Cd₃Hg₈OsS₄Te₈ in Cm, #8 | r2SCAN+rVV10 | shear modulus: 11 GPa | Young's modulus: 30 GPa
Be₇Cd₈MgP₃₂Sn₁₆(201) in P4̄, #81 | r2SCAN meta-GGA (remark: may be polar) | surface energy: 0.88 J/m2
CI₂Y₂ in R3̄m, #166 | HSE06+D3 | net moment: 0.00 μB/atom
Ga₃IrY₄ in Pmm2, #25 | r2SCAN meta-GGA | shear modulus: 34 GPa | Young's modulus: 90 GPa
ScNiSi3 in Cmmm | r2SCAN meta-GGA | shear modulus: 88 GPa | Young's modulus: 217 GPa
monoclinic Y2O3 in C2/m | HSE06 hybrid DFT | volume: 13.7 Å³/atom; vs lab value: Y2O3 (Ia-3): volume 14.90 Å³/atom (295 K, diffraction)
Ag₂GeHgSe₄ in I4̄, #82 | evGW0 from r2SCAN | least direct gap by evGW0: 0.73 eV
BIr₆Th₂(211) in Fm3̄m, #225 | r2SCAN meta-GGA | work function: 4.11 eV